Computed values

nickel monoaluminide (space group No. 194) / HSE06 / calculated band-gap energy 0.00 eV [expt.: NiAl (CsCl structure, Pm-3m): band gap 0 eV (metallic, no gap)]
InGa5PBi5 (space group No. 25) / TASK / calculated band-gap energy 0.00 eV
Ru2CoAl3 (space group No. 123) / HSE12 / calculated band-gap energy 0.00 eV
Cs2K2Mg4SbAs3 (space group No. 107) / PBEsol+D3(BJ) / calculated band-gap energy 1.19 eV
BaS3 (space group P-421m), on the lattice of BaSe3 / mTASK / calculated band-gap energy 2.66 eV [expt.: BaS3 (P-421m): band gap 2.51 eV (nanostructure, diffuse reflectance)]
spinel ZnGa2O4 (space group Fd-3m) / SCAN+rVV10 / calculated band-gap energy 3.12 eV
Ti2SiGe (space group No. 47) / vdW-DF-cx / calculated band-gap energy 0.00 eV
B3As2Sb (space group No. 44), -1.5% uniaxial strain along [010] / HSE06 / calculated band-gap energy 1.56 eV